Calculated properties

Q: What does vdW-DF-cx give for MgTe₂Zn (space group No. 160) (-1.5% strain applied along the [112̄0] axis)?
A: The E(ε) − E(0) is 1.030 meV atom⁻¹ and the uniaxial normal stress (compression negative) is -0.664 GPa.

In the lab, AlGaO3 (alloy, R-3c) shows a band gap of 6.45 eV (film, XPS energy-loss onset).
Task: estimate the GW (G0W0@PBE) result for AlGaO₃ (space group No. 161).
Answer: theoretical band gap 5.7 eV

Q: What does PET-OMat-S (machine-learned potential) give for B₄Fe₇Ni (space group No. 38) (at p = 5 GPa)?
A: The atomic volume is 9 A^3/atom.

Task: estimate the r2SCAN meta-GGA result for GaIn₂N₄Y (space group No. 6).
Answer: average Y-site bond length (4 nearest neighbors) 2.252 Å

Q: What does DFT (PBEsol) give for AlBN₂ (space group No. 156) ((0001)-plane biaxial strain: -0.8%)?
A: The minimum optical phonon frequency ω_min at the Γ point (imaginary modes negative) is 300.7 cm-1 and the mean clamped-ion dielectric constant is 4.943.

Q: What does rSCAN give for CdPb₃Se₄ (space group No. 12) ((100)-plane biaxial strain: -1.5%)?
A: The CBM effective mass is 0.22 m_0.

Q: What does r2SCAN+D3(BJ)-ATM give for germanium(IV) nitride (space group No. 220)?
A: The atomic volume is 11 A^3/atom.

Task: estimate the r2SCAN+rVV10 result for Hf3Se5Te (space group P3m1) (remark: doubtful: it includes the strain energy of another functional's geometry).
Answer: E_f -1.5 eV atom⁻¹

Q: What does DFT (PBE) give for a two-dimensional crystal of caesium oxide?
A: The in-plane ⟨Y2D⟩ is 12.18 N/m.

In experiments on Bi2O2Se (I4/mmm), the volume is 18.49 Å³/atom (diffraction).
Q: What does DFT (PBEsol) give for bismuth oxyselenide (space group No. 139)?
A: The atomic volume is 18 A^3/atom.

When unstrained WO3 (P21/c) is measured, the volume is 13.24 Å³/atom (diffraction).
Task: estimate the DFT (PBE) result for cubic tungsten(VI) oxide ((001)-plane biaxial strain: +2%).
Answer: atomic volume 15 A^3/atom

Task: estimate the DFT (PBE) result for Hg2ZnTe3 (space group C2) (-0.5% uniaxial strain along [100]) (remark: doubtful).
Answer: mean clamped-ion dielectric constant 13.01 and mean long-wavelength refractive index 3.607

Task: estimate the DFT (PBEsol) result for CuW (space group No. 51) (lattice fixed to that of WIr).
Answer: DOS near EF (about ±0.2 eV) 0.666 states/eV per atom, average Fermi velocity 4.339 10⁵ m/s, ħω_p (directional average) 5.444 eV and ⟨ρλ⟩ (orientational average) 8.898 10⁻¹⁶ Ω m²

Q: What does PET-OMat-S (machine-learned potential) give for CdGe₂P₄Sn (space group No. 8)?
A: The atomic volume is 23 A^3/atom.

Experimentally, CaTa2O6 (phase not stated) has a band gap of 4.0 eV.
Q: What does DFT (PBE) give for calcium metatantalate (space group No. 136)?
A: The theoretical band gap is 2.6 eV.

Q: What does PET-MAD-S 1.6 (machine-learned potential) give for hafnium diselenide (space group No. 194) (remark: doubtful: it includes the strain energy of another functional's geometry)?
A: The E_f is -1.3 eV atom⁻¹.

As measured, unstrained CuInSe2 (I-42d) has a volume of 24.26 Å³/atom (diffraction).
Q: What does DFT (PBEsol) give for chalcopyrite copper indium diselenide ((001)-plane biaxial strain: +0.5%)?
A: The atomic volume is 24 A^3/atom.

Q: What does r2SCAN meta-GGA give for Ba₂O₆TiZr (space group No. 123) (+1% strain applied along the [001] axis)?
A: The average strain perpendicular to the loading direction is -0.230 %.

Task: estimate the DFT (PBEsol) result for CaO₆SrTi₂ (space group No. 123) (at p = 6 GPa) (remark: doubtful).
Answer: hole effective mass mh* harmonically averaged over directions 1.083 m_0

Task: estimate the DFT-LDA result for Al₄CoCuNi₂ (space group No. 47) (+1.5% strain applied along the [001] axis).
Answer: theoretical band gap 0.0 eV

Q: What does DFT (PBEsol) give for In₂NSb (space group No. 8) (-3.6% strain along the [100] axis, no transverse cell relaxation)?
A: The DOS near EF (about ±0.2 eV) is 0.164 states/eV per atom, the E(ε) − E(0) is 12.15 meV atom⁻¹ and the uniaxial normal stress (compression negative) is -4.416 GPa.

Task: estimate the HSE06 hybrid DFT result for KO₆ScSn₂ (space group No. 38).
Answer: theoretical band gap 3.0 eV

In experiments on unstrained SrSnO3 (Pnma), the volume is 13.13 Å³/atom (diffraction).
Q: What does PET-OMat-S (machine-learned potential) give for strontium stannate (space group No. 74) (+1.6% strain applied along the [100] axis)?
A: The atomic volume is 14 A^3/atom.

Task: estimate the MACE-MPA-0 (machine-learned potential) result for NiPdRuSi₆ (space group No. 156) (remark: without LO-TO splitting).
Answer: highest optical phonon frequency at Γ 324 cm-1